With r2SCAN, we obtain for a (001)-oriented film of Au2Cu3 (approximately 15 Å thick, with Li on the outermost Au sites) a calculated band gap of 0.00 eV.

Calculations on the Cu2GeS2Se (010) surface (Imm2) (thickness t = 11.2 Å) with HSE06 yield a calculated band gap of 0.84 eV.

Calculations on the Sc2Zn (100) surface (Pnma) (thickness t = 6.1 Å) with r2SCAN yield a calculated band gap of 0.00 eV.

Calculations on W3B2 (P4/mbm) with optPBE-vdW yield a calculated band gap of 0.00 eV.

Calculations on the (11-20) surface of SrPdTe (P-6m2) (4.6 Å film) with sX-LDA yield a calculated band gap of 1.59 eV.

Calculations on rutile MgF2 (P42/mnm) with PBE0 yield a calculated band gap of 10.16 eV. As measured, MgF2 (P42/mnm) has a band gap of 12.4 eV (reflectance).

Calculations on wurtzite-derived Zn2PN3 with B3LYP yield a calculated band gap of 4.64 eV. Experiment gives it a band gap of 3.7 eV (powder, diffuse reflectance).

With HISS, we obtain for BaMgAl2Si (Imm2) a calculated band gap of 0.00 eV.

Calculations on Sr2SiF8 (C2/m) with DD-r2SCANH yield a calculated band gap of 12.40 eV.

With HSE06, we obtain for Fe4SeS5 (C2) (remark: doubtful) a calculated band gap of 0.51 eV.

With HSE06, we obtain for the (11-20) surface of InAl3P3Sb (R3m) (6.1 Å film) a calculated band gap of 0.76 eV.

Calculations on the (10-10) surface of AgAl5 (P-3m1) (7.4 Å film) with LDA yield a calculated band gap of 0.00 eV.

With SCAN+rVV10, we obtain for the (110) surface of Mn2IrAl (F-43m) (8.3 Å film) a calculated band gap of 0.00 eV.

With HISS, we obtain for Zr2RuOsFe2Sn2 (P-42m) a calculated band gap of 1.70 eV.

Calculations on a (010) film of Mg2ZnSi (about 8 Å thick (on the ordered crystal's own axes), with Al for the outermost Mg) with HSE06 yield a calculated band gap of 0.00 eV.

With WC, we obtain for the Ca2HgSn (110) surface (Fm-3m) (thickness t = 16.0 Å) a calculated band gap of 0.00 eV.

With BEEF-vdW, we obtain for a (100)-oriented film of VRh8 (approximately 8 Å thick, {110} in cubic notation, with nickel replacing the outermost rhodium) a calculated band gap of 0.00 eV.

Calculations on the Na6AsBi (11-20) surface (P-6m2) (thickness t = 10.5 Å) with HISS yield a calculated band gap of 0.75 eV.

With HSE06+D3(BJ), we obtain for a 2D sheet of Lu2SnCl2 (P-3m1) (1L) a calculated band gap of 0.00 eV.

With HSEsol, we obtain for Co5Pt2 (C2/m) a calculated band gap of 0.00 eV.

Calculations on the NaTl2AlF6 (110) surface (Fm-3m) (thickness t = 8.8 Å) with HSEsol+SOC yield a calculated band gap of 4.91 eV.

With HSE06, we obtain for the Pt2PdIn4 (10-11) surface (R-3m) (thickness t = 7.2 Å) a calculated band gap of 0.00 eV.

With HSE06, we obtain for the ScAu4 (001) surface (I4/m) (thickness t = 6.0 Å) a calculated band gap of 0.00 eV.

Calculations on Ca2Y4HfTiP8 (C2/m) with r2SCAN yield a calculated band gap of 0.00 eV.

With HSE06+D3(BJ), we obtain for a sheet of Ta2W2O11 (R-3m) (2 layers) a calculated band gap of 4.35 eV.

Calculations on the LaRu2SiAs (100) surface (I4mm) (thickness t = 8.4 Å) with HSE06 yield a calculated band gap of 0.00 eV.

Calculations on the Ra2MgF6 (100) surface (I4/mmm) (thickness t = 4.1 Å) with HSE06 yield a calculated band gap of 7.86 eV.

Calculations on the (100) surface of Cr4Fe (C2/m) (11.5 Å film) with TM yield a calculated band gap of 0.00 eV.

Calculations on Ca2Mg2Cu (R-3m) with HSE06 yield a calculated band gap of 0.00 eV.

With HSE06, we obtain for Ba2La4As3N2 (I4/mmm) a calculated band gap of 0.00 eV.

With LDA, we obtain for the (100) surface of Pb4STe3 (C2/m) (7.3 Å film) a calculated band gap of 0.00 eV.

Calculations on a (110)-oriented film of BaPdGa (slab thickness of about 10 Å, indexed in the ordered cell, Ba atoms nearest the surface replaced with La) with r2SCAN yield a calculated band gap of 0.00 eV.